First-principles data

[HSE06] RbTaF6 [R-3]: calculated smallest direct gap = 8.70 eV, crystal density = 4.40 g/cc, energy relative to the most stable decomposition products = -60 meV atom⁻¹
[GGA-PBE] rhombohedral Ag2Ba2Se3 [R-3m]: calculated smallest direct gap = 0.66 eV
[HSE06] zinc-blende lithium bromide: calculated smallest direct gap = 6.17 eV [expt.: LiBr (Fm-3m): band gap = 7.6 eV]
[r²SCAN] cubic Cs2AgRhCl6 [Fm-3m]: calculated smallest direct gap = 1.01 eV
[r²SCAN] cubic Sr2EuSbO6 [Fm-3m]: calculated smallest direct gap = 0.57 eV
[HSE06] tetragonal BaPbZr2O6 [P4/mmm]: calculated smallest direct gap = 4.73 eV
[GGA-PBE] MnSbS2Cl [Pnma]: calculated smallest direct gap = 1.41 eV
[r²SCAN] SrAc2Sc2O7 [I4mm]: calculated smallest direct gap = 4.03 eV
[r2SCAN+U] β-Li2TiO3 [C2/c]: calculated smallest direct gap = 3.88 eV
[r2SCAN+rVV10] orthorhombic CsLiAu2S2 [Cmme]: calculated smallest direct gap = 2.16 eV
[HSE06] LuSF [R-3m]: calculated smallest direct gap = 4.46 eV
[r2SCANh] orthorhombic LuSBr [Pnma]: calculated smallest direct gap = 3.62 eV, crystal density = 5.64 g/cc, energy relative to the most stable decomposition products = 91 meV atom⁻¹ [expt.: LuSBr (FeOCl type, Pmmn): density = 5.67 g/cm³ (X-ray density)]
[r2SCANh] orthorhombic NaAlS2 [Pna21]: calculated smallest direct gap = 5.09 eV, crystal density = 2.08 g/cc, energy relative to the most stable decomposition products = 7 meV atom⁻¹
[GGA-PBE] LiSrAlSb2 [P2/m]: calculated smallest direct gap = 0.20 eV
[HSE06] cubic sodium nitride [Fm-3m]: calculated smallest direct gap = 0.69 eV
[HSEsol] trigonal LuCuS2 [P3m1]: calculated smallest direct gap = 3.11 eV, crystal density = 6.55 g/cc, energy relative to the most stable decomposition products = -18 meV atom⁻¹
[HSE06] rhombohedral W2Te3Se [R3m]: calculated smallest direct gap = 1.39 eV
[HSE06] orthorhombic TlBaBr3 [Pnma]: calculated smallest direct gap = 3.91 eV
[HSE06] Ne2MoS2 [P3m1]: calculated smallest direct gap = 2.18 eV
[HSE06] La2GeI2 [P-3m1]: calculated smallest direct gap = 0.74 eV
[HSE06] monoclinic CsKTa2O6 [C2/m]: calculated smallest direct gap = 5.23 eV
[HSE06] monoclinic Ag3F2 [C2/m]: calculated smallest direct gap = 2.92 eV, crystal density = 6.96 g/cc
[r²SCAN] orthorhombic RbCuSe2 [Cmcm]: calculated smallest direct gap = 0.89 eV
[HSE06] monoclinic LuBiB2O6 [P21/c]: calculated smallest direct gap = 4.60 eV
[r²SCAN] CuSO4 [C2/c]: calculated smallest direct gap = 1.83 eV
[r²SCAN] K2Co(CO3)2 [R-3m]: calculated smallest direct gap = 1.67 eV
[HSE06] orthorhombic lead metastannate [Pnma]: calculated smallest direct gap = 3.16 eV [expt.: PbSnO3 (Fd-3m): band gap = 2.8 eV (powder, UV-vis diffuse reflectance)]
[HSE06] rhombohedral K2AgTeI [R-3m]: calculated smallest direct gap = 1.66 eV
[HSE06] rhombohedral Hg3Te2I2 [R32]: calculated smallest direct gap = 2.47 eV [expt.: Hg3Te2I2 (monoclinic, C2/c): band gap = 2.1 eV]
[HSEsol] monoclinic lead(II) bromide [P21/c]: calculated smallest direct gap = 3.64 eV, crystal density = 6.12 g/cc [expt.: PbBr2 (Pnma): band gap = 4.1 eV (8 K, two-photon excitation spectroscopy); PbBr2 (orthorhombic, Pnma): density = 6.69 g/cm³ (298 K)]
[r²SCAN] monoclinic Nb3V3O13 [Cm]: calculated smallest direct gap = 0.53 eV
[HSE06] triclinic Pd3BrCl5 [P-1]: calculated smallest direct gap = 2.23 eV